[PBE] CdTe, under biaxial strain of +3% in the (111) plane, other dimensions fixed: ΔE vs. the undeformed cell = 14.67 meV/atom, mean biaxial stress (tension positive) = 2.169 GPa
[LDA] rhombohedral ordered ZnS₀.₅Te₀.₅ (R3m): theoretical smallest direct gap = 0.285 eV
[LDA] monoclinic ordered W₀.₇₅Mo₀.₂₅ (P2/m), ε_[100] = +1.5%, uniaxial: volume per atom = 15.5 Å³ per atom
[GW (G0W0 from PBEsol)] rutile GeO₂: theoretical band gap = 3.67 eV [observed: optical gap 5.35 eV (rutile, direct-allowed transition)]
[PBEsol] monoclinic In₃AlGaAs₅ (Cm): heat of formation = -0.26 eV per atom
[revPBE] hexagonal Hg₃AsSe₄I (P6₃mc): theoretical band gap = 1.27 eV [observed: optical gap 2.13 eV (taken as an indirect gap, at an unstated temperature, from a Tauc plot of absorption, on a single crystal)]
[PBEsol] tetragonal LaYCu₂Sb₄ (P4mm), ε_biax = -2.4% in the (110) plane: electronic density of states near the Fermi level (within about 0.2 eV) = 0.306 states/eV per atom, mean biaxial stress (tension positive) = -3.941 GPa
[r²SCAN] trigonal ordered WSe₁.₂₅Te₀.₇₅ (P3m1): electronic density of states near the Fermi level (within about 0.4 eV) = 0.385 states/eV per atom
[GFN1-xTB (tight binding)] Mo4S5Se3 (P3m1) (remark: doubtful: it relaxed to a cell whose proportions differ from the given one's by over 8%): effective mass of electrons = 0.81 mₑ
[PBE] trigonal Al₃PAsSb (P3m1): heat of formation = -0.37 eV per atom
[LDA] Li2BiSbTe4 (Pmma): heat of formation = -0.41 eV per atom
[PET-OMat-S (machine-learned potential)] PbGe9 (Imm2): volume per atom = 25.7 Å³ per atom
[LDA] HfZrMoN3 (P3m1), +2.4% biaxial strain in the (0001) plane: lattice strain perpendicular to the (0001) planes = -1.806 %
[PBEsol] orthorhombic Ag (Cmcm) (remark: doubtful: it includes the strain energy of another functional's geometry): structural energy difference ΔE relative to the fcc phase = 120.1 meV/atom
[PBEsol] monoclinic MnFe₂PdNi₂ (Cm), ε_biax = +2.4% in the (001) plane: volume per atom = 12.1 Å³ per atom
[HSE06@PBE] tetragonal LaYAl₂O₆ (P4/mmm): theoretical band gap = 4.88 eV